First-principles data

r2SCAN fit to orders, Monte Carlo predicts that monoclinic BaCoMnOS2 [#11] (transition: Néel) has a Néel temperature T_N from a fit to the energies of magnetic orderings of 236 K. r2SCAN+U fit to orders, Monte Carlo predicts that monoclinic CoFeO(PO4) [#15] (transition: Néel) has a Néel temperature T_N from a fit to the energies of magnetic orderings of 239 K. r2SCAN+U fit to orders, Monte Carlo predicts that cubic perovskite KVF3 (transition: Néel) has a Néel temperature T_N from a fit to the energies of magnetic orderings of 101 K. Experiment gives KVF3 (Pm-3m) a Néel temperature of 120 K (perovskite). r2SCAN+U fit to orders, Monte Carlo predicts that orthorhombic CoF3 [#65] (transition: Néel) has a Néel temperature T_N from a fit to the energies of magnetic orderings of 620 K. Measurements on CoF3 (R-3c) find a Néel temperature of 460 K (Mössbauer spectroscopy). r2SCAN+rVV10 fit to orders, Monte Carlo gives orthorhombic FeNbO4 [#18] (transition: Néel) a Néel temperature T_N from a fit to the energies of magnetic orderings of 413 K. When FeNbO4 (phase not stated) is measured, the Néel temperature is 36.81 K (ceramic). r2SCAN+U fit to orders, Monte Carlo gives orthorhombic AgNiF3 [#62] a Néel temperature T_N from a fit to the energies of magnetic orderings of 138 K. r2SCAN+rVV10 fit to orders, Monte Carlo gives K2AgFeI6 [P21/c] (transition: Néel) a Néel temperature T_N from a fit to the energies of magnetic orderings of 93 K. r2SCAN fit to orders, Monte Carlo gives NaFeS2 [I-42d] (transition: Néel) a Néel temperature T_N from a fit to the energies of magnetic orderings of 1132 K. r2SCAN+U fit to orders, Monte Carlo gives orthorhombic PrMoO3 [#62] (transition: Néel) a Néel temperature T_N from a fit to the energies of magnetic orderings of 227 K. r2SCAN fit to orders, Monte Carlo predicts that Sr2MgIrO6 [I4/m] (transition: Néel) has a Néel temperature T_N from a fit to the energies of magnetic orderings of 99 K. r2SCAN+U fit to orders, Monte Carlo gives tetragonal Cs3Ni2I7 [#139] (transition: Néel) a Néel temperature T_N from a fit to the energies of magnetic orderings of 213 K. r2SCAN+U fit to orders, Monte Carlo predicts that tetragonal HeCoF3 [#88] has a Néel temperature T_N from a fit to the energies of magnetic orderings of 101 K. PBE+U fit to orders, Monte Carlo predicts that trigonal KCoFe3O7 [#143] (transition: Néel) has a Néel temperature T_N from a fit to the energies of magnetic orderings of 1233 K. r2SCAN+U fit to orders, Monte Carlo predicts that CrVO3 [R-3] (transition: Néel) has a Néel temperature T_N from a fit to the energies of magnetic orderings of 144 K. As measured, CrVO3 (phase not stated) has a Néel temperature of 163 K (approximate). r2SCAN+U+rVV10 fit to orders, Monte Carlo gives tetragonal CsFeO2 [#122] (transition: Néel) a Néel temperature T_N from a fit to the energies of magnetic orderings of 856 K. r2SCAN+U fit to orders, Monte Carlo predicts that triclinic TlCoF6 [#2] (transition: Néel) has a Néel temperature T_N from a fit to the energies of magnetic orderings of 15 K. r2SCAN+U fit to orders, Monte Carlo predicts that calcite-type FeBO3 [R-3c] has a Néel temperature T_N from a fit to the energies of magnetic orderings of 301 K. As measured, FeBO3 (R-3c) has a Néel temperature of 348 K (single crystal, approximate). r2SCAN+U+rVV10 fit to orders, Monte Carlo predicts that CdCl2-type CoCl2 [R-3m] (transition: Néel) has a Néel temperature T_N from a fit to the energies of magnetic orderings of 20 K. Experiment gives it a Néel temperature of 24.9 K. r2SCAN+U fit to orders, Monte Carlo gives Li2VCl4 [Imma] a Néel temperature T_N from a fit to the energies of magnetic orderings of 9 K. r2SCAN+U fit to orders, Monte Carlo gives monoclinic Cr2NCl3 [#11] a Néel temperature T_N from a fit to the energies of magnetic orderings of 103 K. r2SCAN+U fit to orders, Monte Carlo gives orthorhombic MnFeF5 [#20] (transition: Néel) a Néel temperature T_N from a fit to the energies of magnetic orderings of 177 K. r2SCAN+U fit to orders, Monte Carlo gives triclinic NaNiRuO4 [#2] (transition: Néel) a Néel temperature T_N from a fit to the energies of magnetic orderings of 108 K. r2SCAN+rVV10 fit to orders, Monte Carlo predicts that K2AgFeBr6 [P21/c] (transition: Néel) has a Néel temperature T_N from a fit to the energies of magnetic orderings of 70 K. r2SCAN fit to orders, Monte Carlo gives CuFeS2 [Pna21] (transition: Néel) a Néel temperature T_N from a fit to the energies of magnetic orderings of 1036 K. Experiment gives CuFeS2 (I-42d) a Néel temperature of 815 K.